AlCuMo₆ (#200) by r2SCAN => dimensionless electron–phonon coupling λel-ph 0.727, electron MFP at 300 K 2.946 nm
Ga₂Te₃ (#109), +1.5% (001) biaxial strain by PBEsol (remark: doubtful) => low-frequency dielectric constant 11
Al₃In₂As₃P₂ (#44) by PBEsol => wavenumber of the lowest-lying optical phonon at the Brillouin zone centre (negative if imaginary) 50.44 cm^-1, lattice thermal conductivity (κxx + κyy + κzz)/3 at 300 K 17.22 W/mK, mean phonon thermal conductivity κph at 300 K, excluding phonon-isotope scattering 17.25 W/mK
Ca3Bi2 (P-3m1) by HSE12s (remark: doubtful: it relaxed to a cell whose proportions differ from the given one's by over 8%; without LO-TO splitting) => highest phonon wavenumber at q = 0 (without LO–TO splitting) 183 cm^-1
Ag₂BeI₂Br₂ (#42) by LDA (remark: doubtful: it includes the strain energy of another functional's geometry) => formation energy referenced to the I-42m phases of BeAg₂I₄ and BeAg₂Br₄ -2.616 meV/atom
In₂B₂AsBi₃ (#5) by PBEsol => θD^el 220.8 K
B19 RhMo, -1.2% uniaxial deformation along [010] by HISS => wavenumber of the lowest-lying optical phonon at the Brillouin zone centre (negative if imaginary) -110.2 cm^-1
Ir₆WZr (#187), lattice fixed to that of TaWIr₆ by PBEsol => phonon-limited in-plane resistivity ρab at 300 K 10.48 micro-ohm cm, c-axis electron-phonon resistivity at 300 K 8.688 micro-ohm cm, dimensionless electron–phonon coupling λel-ph 0.236, electron MFP at 300 K 15.04 nm
NbVHf₂N₄ (#156), lattice fixed to that of Hf₂TaNbN₄ by r2SCAN => electron-phonon resistivity at 300 K 101 micro-ohm cm
In₂RhSc₃ (#123) by HSE06 => calculated E_gap 0.0 eV
CaNaP (#129) by rSCAN => calculated E_gap 1.8 eV
V8Au (I4/mmm), +2% biaxial strain in the (001) plane by r2SCAN => wavenumber of the lowest-lying optical phonon at the Brillouin zone centre (negative if imaginary) 106.2 cm^-1
Ta₃C₂S (#194) by WC => D(E) averaged from about 0.4 eV below to about 0.4 eV above EF 0.331 states/eV per atom
Sn₂Pb₂Se₂STe (#47) by optB86b-vdW => formation energy per atom -0.5 eV per atom
SnPbO₃ (#12) by HSE06 => cell volume per atom 15 Å^3/atom; vs measured: SnPbO3 (Fd-3m): volume = 15.39 Å³/atom (diffraction)
HfPt6Ga (P4/mmm) by HSE06 => D(E) averaged from about 0.2 eV below to about 0.2 eV above EF 0.408 states/eV per atom
wurtzite MgTe by PBEsol => calculated minimum vertical band gap 2.388 eV; vs measured: band gap = 3.49 eV (β, wurtzite, direct)
AlCoRuMn (#216) by r2SCAN => θD^el 484.9 K
Ru₃TiB (#221) by r2SCAN+rVV10 => formation energy per atom -0.3 eV per atom
YLuO2H2 (P-4m2) by r2SCAN => low-frequency dielectric constant 15
NiCoAg₁₀ (#139) by r2SCAN => wavenumber of the lowest-lying optical phonon at the Brillouin zone centre (negative if imaginary) 58.96 cm^-1
AlInNbHf (#99) by MS2 => D(E) averaged from about 0.2 eV below to about 0.2 eV above EF 0.467 states/eV per atom, Fermi-surface average of vF 4.220 10⁵ m/s
ordered GeSe₀.₅S₀.₅ (#26) by LDA (remark: doubtful: it relaxed to a cell whose proportions differ from the given one's by over 8%) => cell volume per atom 20 Å^3/atom
rock-salt CdS, +0.5% (110) biaxial strain by LDA (remark: without LO-TO splitting) => highest phonon wavenumber at q = 0 (without LO–TO splitting) 146 cm^-1; vs measured: CdS (F-43m): highest zone-centre phonon = 246 cm⁻¹ (film, 4.1 nm, 100 K, in situ resonant Raman)
GeS₂ (#152) by r2SCAN => wavenumber of the lowest-lying optical phonon at the Brillouin zone centre (negative if imaginary) 57.09 cm^-1
Cd₂Hg₂MgS₅ (#44) by GW (G0W0@PBEsol) => calculated E_gap 1.2 eV
PtYMgGe₂ (#119) by r2SCAN => elastic modulus C33 190.6 GPa, elastic modulus C44 63.90 GPa, Poisson's ratio (Voigt–Reuss–Hill average) 0.276, polycrystalline longitudinal sound velocity 4.752 km s⁻¹, S-wave velocity of the polycrystalline material 2.643 km s⁻¹, θD^el 330.4 K
ZnScInO₄ (#160) by LMBJ => hole effective mass (harmonic mean over directions) 2.143 mₑ
Cd₂MgTe₃ (#9) by PET-OMat-S (machine-learned potential) => cell volume per atom 36 Å^3/atom
NbGa (Cmcm), -1% biaxial strain in the (010) plane by r2SCAN (remark: doubtful: the average over energy may be far from the value at the Fermi level itself, and can even change the other way) => D(E) averaged from about 0.2 eV below to about 0.2 eV above EF 0.242 states/eV per atom
KIrSe2 (R-3m) by PBEsol (remark: doubtful: two programs disagree under PBEsol) => lattice thermal conductivity (κxx + κyy + κzz)/3 at 300 K 6.133 W/mK, in-plane (⊥ c) lattice thermal conductivity at 300 K 8.188 W/mK, c-axis component of the lattice thermal conductivity tensor at 300 K 2.022 W/mK, mean phonon thermal conductivity κph at 300 K, excluding phonon-isotope scattering 6.236 W/mK
Mo₂Nb (#227) by LDA => calculated E_gap 0.0 eV